HSE predicts that VF3 (vanadium(III) fluoride) [Pm-3m] has a largest atomic spin magnetic moment of 1.915 μ_B. TASK predicts that VB2F8 [C2/m] has a largest atomic spin magnetic moment of 2.814 μ_B. GGA-PBEsol predicts that CoAs2O6 [P-31m] (remark: not the ground state) has a largest atomic spin magnetic moment of 2.591 μ_B. In experiments on CoAs2O6 (P-31m), the ordered moment is 2.66 μB (for Co, low-temperature neutron powder diffraction). GGA-PBEsol predicts that Ni2GeO4 [Fd-3m] (at 16 GPa) has a largest atomic spin magnetic moment of 1.551 μ_B. Experimentally, Ni2GeO4 (spinel, Fd-3m) at ambient pressure has an ordered moment of 2.2 μB (for Ni, neutron diffraction). optB88-vdW gives ilmenite-type nickel titanate (remark: not the ground state) a largest atomic spin magnetic moment of 1.518 μ_B. In the lab, NiTiO3 (R-3) shows an ordered moment of 2.25 μB (powder, for Ni, neutron diffraction). r2SCAN+rVV10 gives FrOsF6 [R-3] a largest atomic spin magnetic moment of 1.671 μ_B. PBEsol+SOC predicts that WErO4 [Cmmm] has a largest atomic spin magnetic moment of 2.498 μ_B and a maximum magnitude of the site-projected orbital moment of 3.011 μ_B. r²SCAN predicts that Ba2CuNiO4 [C2/m] (-3% biaxial strain in the (001) plane) has a largest atomic spin magnetic moment of 0.560 μ_B, a strain energy per atom of 18.87 meV atom⁻¹ and an average in-plane stress (tensile positive) of -6.676 GPa. LDA+SOC predicts that MoSeTe [P-3m1] (at the lattice parameters of ZrSeTe) has a largest atomic spin magnetic moment of 0.000 μ_B. PBEsol+U predicts that GaCrCu2O4 [C2/m] has a largest atomic spin magnetic moment of 2.724 μ_B. HSE gives Mn2ZrO6 [P-31m] (at the lattice parameters of TiMn2O6) a largest atomic spin magnetic moment of 2.628 μ_B. BLYP predicts that FeAuF6 [R-3] (+0.8% biaxial strain in the (10-10) plane) has a largest atomic spin magnetic moment of 3.759 μ_B. LDA gives GeCu2O4 [Fddd] (-1% biaxial strain in the (110) plane) a largest atomic spin magnetic moment of 0.000 μ_B. Experiment gives unstrained GeCu2O4 (I41/amd) an ordered moment of 0.89 μB (for Cu, 2 K, neutron powder diffraction). optB86b-vdW gives MoNbSeTe3 [P3m1] (ε_biax = +1.5% in the (0001) plane) (remark: doubtful: a missing or small moment may come from starting with too little spin, or none) a largest atomic spin magnetic moment of 0.031 μ_B. PBEsol+U predicts that NiSc2SiO6 [R-3] has a largest atomic spin magnetic moment of 1.736 μ_B. r²SCAN predicts that NiPtF6 [R-3] (+1.5% biaxial strain in the (10-10) plane, other dimensions held) has a largest atomic spin magnetic moment of 1.738 μ_B, a strain energy per atom of 2.211 meV atom⁻¹ and an average in-plane stress (tensile positive) of 1.920 GPa. MS-PBEl predicts that VGeO4 [I-4] (uniaxial strain ε = -3% along [001]) has a largest atomic spin magnetic moment of 0.948 μ_B. HSE gives CuTi3 [Fm-3m] a largest atomic spin magnetic moment of 1.725 μ_B and a Voigt-Reuss-Hill Poisson ratio ν_VRH of 0.290. LDA gives CuSiO3 [Pmma] (+0.5% biaxial strain in the (001) plane) (remark: not the ground state) a largest atomic spin magnetic moment of 0.641 μ_B. HSE gives KGdTe2 [R-3m] a largest atomic spin magnetic moment of 7.069 μ_B. HSE predicts that stannite-type CoCu2GeSe4 has a largest atomic spin magnetic moment of 2.413 μ_B. LDA gives beta-titanium tribromide (at a pressure of 2 GPa) a largest atomic spin magnetic moment of 0.000 μ_B. HSE predicts that ZnMnHg2S2Se2 [P1] (ε_biax = +1.5% in the (001) plane) has a largest atomic spin magnetic moment of 4.472 μ_B. MS-B86bl gives HfFe2CaO6 [R3] (remark: not the ground state) a largest atomic spin magnetic moment of 4.115 μ_B.